First-principles data

Formula & Space group & Case & Functional & Remark & Result & expt. \\
\hline
AgZnInTe3 & Cm, #8 & - & r2SCAN meta-GGA & - & V/N 32.2 Å³/atom & - \\
Sr3Ga2P4 & C2/c, #15 & temperature: 600, bands: hse06, carriers: electrons, doping: 19 & r²SCAN's bands fitted to HSE06's (with spin-orbit coupling) & - & electronic band gap used (HSE06 hybrid functional, spin-orbit effects included) 1.77 eV & - \\
CeCdIn & P-3m1, #164 & - & r2SCAN meta-GGA & - & ρ 7.38 g cm⁻³; energy relative to the most stable decomposition products -11 meV/atom; cohesion energy 2.99 eV/atom; DOS at the Fermi level 0.11 per eV per atom & - \\
Hf3SiN & Cmcm, #63 & - & r2SCAN meta-GGA & - & hyperbolic bandwidth 0.00 eV; chroma 4; CIE 1976 lightness (L*) 75; a* 0.00; CIELAB b* 4; lowest plasma energy ħω_p over all polarisations 2.58 eV & - \\
TiRhZn & P-3m1, #164 & - & r2SCAN meta-GGA & - & E_form -0.64 eV/atom & - \\
CrMnSi2 & P21, #4 & - & GGA-PBEsol & - & average linear CTE at room temperature from full quasi-harmonic PBEsol calculations 7.1 ×10⁻⁶ K⁻¹; fraction of the positive expansion contribution compensated by NTE modes (mode Grüneisen parameter γ_i < 0) at room temperature, calculated with PBEsol 0.00 % & - \\
FeCrWO6 & P42nm, #102 & temperature: 300 & HSE06 hybrid DFT & without scattering by spins & lattice contribution to the thermal conductivity at room temperature, maximum over all directions (Boltzmann transport, HSE06) 8.20 W/m-K; mean lattice contribution to the thermal conductivity at room temperature with all elements monoisotopic (Boltzmann equation, HSE06) 7.99 W/m-K; BTE-calculated a-axis lattice thermal conductivity κ_L at room temperature at the HSE06 level 8.20 W/m-K; κ_lat along the b axis at room temperature from the phonon Boltzmann equation in HSE06 8.20 W/m-K; lattice thermal conductivity along the c axis at room temperature (BTE, HSE06) 7.48 W/m-K & - \\
(01-11)-oriented ordered Mg0.8Cd0.2Se surface & P3m1, #156 & - & r2SCAN meta-GGA & perhaps lowered by a distortion & surface energy 0.56 J/m^2 & - \\
InGaSeS2 & Cmc21, #36 & - & HSE06+D3 & relaxed again to a b axis 10% shorter than its try's, with a line 92% as strong at 239 cm⁻¹ & HSE06 frequency of the most intense IR mode 396 cm^-1 & - \\
V5C2 & P-1, #2 & - & r2SCAN meta-GGA & - & magnetic moment per atom 0.00 μ_B/atom & - \\
AuAsS & P21/m, #11 & - & r²SCAN+rVV10 & - & E_form -0.02 eV/atom & - \\
perovskite GdVO3 & - & - & r2SCAN meta-GGA & - & largest site-resolved magnetic moment 6.84 μB; μ_0M_s 1.02 T; lowest energy among non-FM spin configurations, referenced to FM -26.1 meV per magnetic atom & - \\
Cs2AgAlCl6 & Fm-3m, #225 & - & HSE06 hybrid DFT & - & calculated band gap 3.77 eV & - \\
NaNbO2 & P63/mmc, #194 & - & r²SCANh & - & ε_s 10.4 & - \\
arsenopyrite-type OsAsS & - & - & r²SCAN+rVV10 & - & ρ 10.11 g cm⁻³; energy relative to the most stable decomposition products -45 meV/atom; cohesion energy 5.37 eV/atom & density = 10.03 g/cm³ (arsenopyrite type, 298 K, X-ray density) \\
Sc3Te2Se2 & C2/m & - & Ziman's formula (on r²SCAN's electron-phonon coupling, with PBEsol's spin-orbit correction) & - & temperature coefficient of the phonon-limited resistivity at room temperature 0.365 % per K & - \\
manganese(II) tellurite & Pnma, #62 & - & r²SCAN+U & - & thermal-conductivity-weighted median phonon mean free path Λ_50 at room temperature (Boltzmann transport, r2SCAN with Hubbard U) 12.8 nm; Γ_4ph/Γ_total of heat-carrying phonons at room temperature (r2SCAN+U, BTE) 7.9 % & - \\
ilmenite-type manganese metastannate & - & - & r²SCAN+U & - & V/N 12.1 Å³/atom & volume = 12.02 Å³/atom (diffraction) \\
Ba4SrO5 & I4/m & - & r2SCAN meta-GGA & - & magnetic moment per atom 0.00 μ_B/atom & - \\
Mg4VO5 & R-3m, #166 & - & r²SCANh & - & calculated minimum direct band gap 3.32 eV; ρ 4.06 g cm⁻³; energy relative to the most stable decomposition products -4 meV/atom & - \\
D019 Ti3In & - & - & r2SCAN meta-GGA & - & chroma 3; CIE 1976 lightness (L*) 77; a* 2; CIELAB b* 1; lowest plasma energy ħω_p over all polarisations 1.57 eV; second-highest principal plasma energy divided by the highest 0.95 & - \\
TiNbN2 & P4/mmm & - & r2SCAN meta-GGA & - & lowest plasma energy ħω_p over all polarisations 9.13 eV; second-highest principal plasma energy divided by the highest 1; solar absorptance of a flat surface 14 %; visible light transmittance of a film 200 nm thick 0.00 %; quasi-static Q_LSPR (−ε_1/ε_2) at 555 nm 3.65; spectral reflectance at 555 nm 87 % & - \\
Cu2MgSnTe4 & I-42m, #121 & - & HSE06 hybrid DFT & - & calculated minimum direct band gap 0.99 eV; ρ 5.36 g cm⁻³; energy relative to the most stable decomposition products 1 meV/atom & - \\
Sr3Al2O6 & R-3m & - & r2SCAN meta-GGA & - & V/N 15.4 Å³/atom & - \\